MnV (space group Pm-3m) by DFT (PBEsol) → unit-cell edge length a 2.836 Å; vs lab value: a = 2.904 Å (powder, X-ray Debye-Scherrer)
AlGaIn4N6 (space group P3m1), Sn_In defect (site 1 of 4), 25% Sn substitution by DFT (LDA) → unit-cell edge length a 3.364 Å, length of lattice vector c 16.78 Å, ⟨dNN⟩ (dopant site, 4-fold coordination) 2.145 Å, volume change per atom 1.572 %
HfZrO4 (space group Pmmn) by DFT (PBE) → unit-cell edge length a 3.608 Å, b-axis length 3.608 Å, length of lattice vector c 10.49 Å, ρ 8.113 g cm⁻³, average nearest-neighbor distance ⟨dNN⟩ 2.076 Å, minimum interatomic distance 2.075 Å
NiPtFe2 (space group Pmmm) by DFT (PBEsol) → unit-cell edge length a 2.619 Å, b-axis length 3.625 Å, length of lattice vector c 5.165 Å, ρ 12.37 g cm⁻³, average nearest-neighbor distance ⟨dNN⟩ 2.492 Å, minimum interatomic distance 2.420 Å
Al6WNb (space group P4/mmm), Zn_Al defect (next to 8 Al and 4 W), 2.08% Zn substitution by DFT (r2SCAN) → unit-cell edge length a 3.817 Å, length of lattice vector c 8.400 Å, ⟨dNN⟩ (dopant site, 12-fold coordination) 2.787 Å, volume change per atom -0.104 %
SbAsO4, N_O defect (site 3 of 3) in a sheet, substitution level 1/16 by DFT (r2SCAN) → unit-cell edge length a 4.911 Å, b-axis length 6.975 Å, distance between the outermost atomic planes 3.349 Å, average distance from the impurity site to its closest neighbour 1.809 Å, relative change in area per atom 1.052 %
lead diiodide (PbI2), sheet by DFT (PBEsol) → unit-cell edge length a 4.539 Å, average nearest-neighbor distance ⟨dNN⟩ 3.214 Å, distance between the outermost atomic planes 3.722 Å, average bond length from I to its 3 closest atoms 3.214 Å
CoRu (space group P3m1) by DFT (PBEsol) → unit-cell edge length a 2.614 Å, length of lattice vector c 16.14 Å
ordered In0.75Ga0.25P (space group P-43m), Si_P defect, substitution level 1/16 by DFT (PBEsol) → unit-cell edge length a 5.775 Å, ⟨dNN⟩ (dopant site, 4-fold coordination) 2.502 Å, volume change per atom 0.432 %
AlGaO3 (space group R32) by DFT (PBEsol) → unit-cell edge length a 4.894 Å, length of lattice vector c 13.23 Å
ordered In0.5Ga0.5N (space group Cm), Cd_Ga defect (site 1 of 3), 11.1% Cd substitution by DFT (PBEsol) → unit-cell edge length a 12.47 Å, b-axis length 3.374 Å, length of lattice vector c 8.033 Å, ⟨dNN⟩ (dopant site, 4-fold coordination) 2.217 Å, volume change per atom 1.800 %
HfTiN2 (space group C2/m) by DFT (PBEsol) → unit-cell edge length a 5.347 Å, b-axis length 9.285 Å, length of lattice vector c 5.347 Å, ρ 10.12 g cm⁻³, average nearest-neighbor distance ⟨dNN⟩ 2.156 Å, conventional unit-cell parameter β 109.4 degrees
TaTiSi4 (space group Amm2) by DFT (r2SCAN) → unit-cell edge length a 3.578 Å, b-axis length 3.534 Å, length of lattice vector c 13.71 Å, ρ 6.536 g cm⁻³, average nearest-neighbor distance ⟨dNN⟩ 2.503 Å, minimum interatomic distance 2.395 Å
hexagonal Laves phase Al2Hf, Zr_Hf defect, substitution level 1/12 by DFT (r2SCAN) → unit-cell edge length a 5.226 Å, length of lattice vector c 8.659 Å, ⟨dNN⟩ (dopant site, 16-fold coordination) 3.116 Å, volume change per atom 0.257 %
Sn2Li5 (space group R-3m) by DFT (PBE) → unit-cell edge length a 4.712 Å, length of lattice vector c 19.76 Å, ρ 3.568 g cm⁻³, average nearest-neighbor distance ⟨dNN⟩ 2.785 Å, minimum interatomic distance 2.769 Å; vs lab value: a = 4.74, c = 19.85 Å, density = 3.5 g/cm³ (rhombohedral, directly measured density)
Si5Ge3Sn2 (space group Cm) by DFT (PBE) → unit-cell edge length a 7.086 Å, b-axis length 4.092 Å, length of lattice vector c 16.92 Å
Al2Ga2N3As (space group P3m1), Zn_Ga defect (4-fold site), substitution level 1/8 by DFT (PBE) → unit-cell edge length a 3.336 Å, length of lattice vector c 11.36 Å, ⟨dNN⟩ (dopant site, 4-fold coordination) 2.081 Å, volume change per atom -0.802 %
B2AsSb (space group P-4m2) by DFT (PBE) → unit-cell edge length a 3.561 Å, length of lattice vector c 5.058 Å, ρ 5.651 g cm⁻³, average nearest-neighbor distance ⟨dNN⟩ 2.157 Å, average bond length from Sb to its 4 closest atoms 2.242 Å
Ca3Ag3P2Bi (space group P3) by DFT (PBE) → unit-cell edge length a 7.321 Å, length of lattice vector c 4.343 Å
As2Sb2S3Te3 (space group P-1) by PBE+D3(BJ) → unit-cell edge length a 3.975 Å, b-axis length 6.911 Å, length of lattice vector c 9.604 Å, ρ 5.652 g cm⁻³, average nearest-neighbor distance ⟨dNN⟩ 2.655 Å, average bond length from S to its 3 closest atoms 2.678 Å
Ag3CuCl4 (space group P-43m), Co_Cu defect, substitution level 1/4 by DFT (PBE) → unit-cell edge length a 5.898 Å, ⟨dNN⟩ (dopant site, 4-fold coordination) 2.316 Å, volume change per atom 0.508 %
ordered InSe0.5S0.5 (space group P-6m2), with +0.8% equibiaxial strain applied parallel to (0001) by PBE+D3(BJ) → unit-cell edge length a 3.976 Å, length of lattice vector c 16.33 Å
WCu5 (space group P6322), Nb substituting for W, 25% Nb by DFT (PBEsol) → unit-cell edge length a 4.464 Å, length of lattice vector c 8.551 Å, ⟨dNN⟩ (dopant site, 12-fold coordination) 2.609 Å, volume change per atom 0.694 %
elemental gallium-I, Hg_Ga defect, substitution level 1/32 by DFT (PBE) → unit-cell edge length a 4.500 Å, b-axis length 7.882 Å, length of lattice vector c 4.686 Å, ⟨dNN⟩ (dopant site, 7-fold coordination) 2.819 Å, volume change per atom 1.045 %
Ta2Si3C5 (space group Cm) by DFT (PBE) → unit-cell edge length a 5.550 Å, b-axis length 3.204 Å, length of lattice vector c 13.67 Å
Ti4C3 (space group R-3m), Hg_Ti defect (site 2 of 2), substitution level 1/16 by DFT (PBEsol) → unit-cell edge length a 3.527 Å, length of lattice vector c 24.44 Å, ⟨dNN⟩ (dopant site, 4-fold coordination) 2.383 Å, volume change per atom 1.601 %
ordered Ga0.5Al0.5P (space group P3m1), Cd_Ga defect, substitution level 1/9 by DFT (PBE) → unit-cell edge length a 3.897 Å, length of lattice vector c 6.416 Å, ⟨dNN⟩ (dopant site, 4-fold coordination) 2.534 Å, volume change per atom 1.126 %
In4TeSe2S (space group P3m1) by PBE+D3(BJ) → unit-cell edge length a 4.068 Å, length of lattice vector c 16.94 Å
ZnCdMgO3 (space group P1) by DFT (PBEsol) → unit-cell edge length a 3.340 Å, b-axis length 5.432 Å, length of lattice vector c 8.918 Å
Sn6C5Ge (space group P3m1), N_C defect (site 5 of 5), substitution level 1/15 by r2SCAN+rVV10 → unit-cell edge length a 3.643 Å, length of lattice vector c 18.46 Å, ⟨dNN⟩ (dopant site, 4-fold coordination) 2.223 Å, volume change per atom 0.272 %
ordered Ga0.5Al0.5Sb (space group Cm) by DFT (PBEsol) → unit-cell edge length a 6.176 Å, b-axis length 5.510 Å, length of lattice vector c 6.178 Å, ρ 6.197 g cm⁻³, average nearest-neighbor distance ⟨dNN⟩ 2.807 Å, conventional unit-cell parameter β 119.9 degrees
half-Heusler LuNiSb (space group F-43m), Zr substituting for Lu, 1 in 8 by DFT (PBEsol) → unit-cell edge length a 6.168 Å, ⟨dNN⟩ (dopant site, 4-fold coordination) 2.600 Å, volume change per atom -0.735 %